{"formula": "Sr2BN2(N3)", "sg": "C2/m", "xc": "DD-RSH-CAM with spin-orbit coupling", "calculated DD-RSH-CAM minimum direct gap minus fundamental gap [eV]": 0.23}
{"formula": "monoclinic Cu2GeS3", "sg": "Cc", "measured": "band gap = 1.59 eV (exciton photoluminescence)", "xc": "DFT-HSE06", "calculated energy gap [eV]": 0.95}
{"formula": "Pb2CoWO6 (lead cobalt tungsten oxide)", "sg": "C2/m, #12", "xc": "r2SCAN+U", "ΔE_f [eV per atom]": -1.71}
{"formula": "RaMgAcTaO6", "sg": "P4_2/mmc, #131", "xc": "DFT-r2SCAN", "remark": "without LO-TO splitting", "highest-frequency Γ mode without LO–TO splitting [cm-1]": 786}
{"formula": "NaLiLu2O4 (sodium lithium lutetium oxide)", "sg": "R-3m, #166", "xc": "DFT-HSE06", "mean atomic volume [Å³/atom]": 12.4}
{"formula": "HgAu2S2 (mercury gold sulfide)", "sg": "P4_1, #76", "xc": "r2SCAN+rVV10", "ΔE_f [eV per atom]": -0.09}
{"formula": "BaCaSnS4 (barium calcium tin sulfide)", "sg": "Ama2, #40", "xc": "DFT-PBE", "magnetic moment [μB per atom]": 0.00}
{"formula": "SOCl2·H2O", "sg": "P2_1, #4", "xc": "r2SCAN+D4", "calculated energy gap [eV]": 3.61}
{"formula": "Li3NiOF3", "sg": "P4/mmm", "xc": "DFT-HSE06", "calculated minimum vertical gap between the valence and conduction bands [eV]": 4.69, "mass density [g cm⁻³]": 3.73}
{"formula": "MoOCl3", "sg": "P-42_1m, #113", "xc": "r2SCAN+U+rVV10", "remark": "the magnetic order is undecided", "magnetic moment [μB per atom]": 0.00}
{"formula": "Cr2Ni3Ga2B2 (chromium nickel gallium boride)", "sg": "Cmmm, #65", "xc": "DFT-PBE", "calculated energy gap [eV]": 0.00}
{"formula": "Cs2RbBiF6 (cesium rubidium bismuth fluoride)", "sg": "Fm-3m, #225", "measured": "volume = 22.96 Å³/atom (diffraction)", "xc": "PBE0", "mean atomic volume [Å³/atom]": 24.2}
{"formula": "Ni3O3(OH)", "sg": "Imma", "xc": "r2SCAN+U", "ΔE_f [eV per atom]": -1.12}
{"formula": "cubic double perovskite Sr2AlTaO6", "xc": "DFT-r2SCAN", "shear modulus G [GPa]": 119, "E-modulus [GPa]": 295}
{"formula": "S3O4F6", "sg": "Cm, #8", "xc": "r2SCAN+D4", "magnetic moment [μB per atom]": 0.00}
{"formula": "intermetallic Ta2VRe", "sg": "Fm-3m, #225", "case": "spin-unpolarized", "xc": "DFT-r2SCAN", "mean atomic volume [Å³/atom]": 15.9}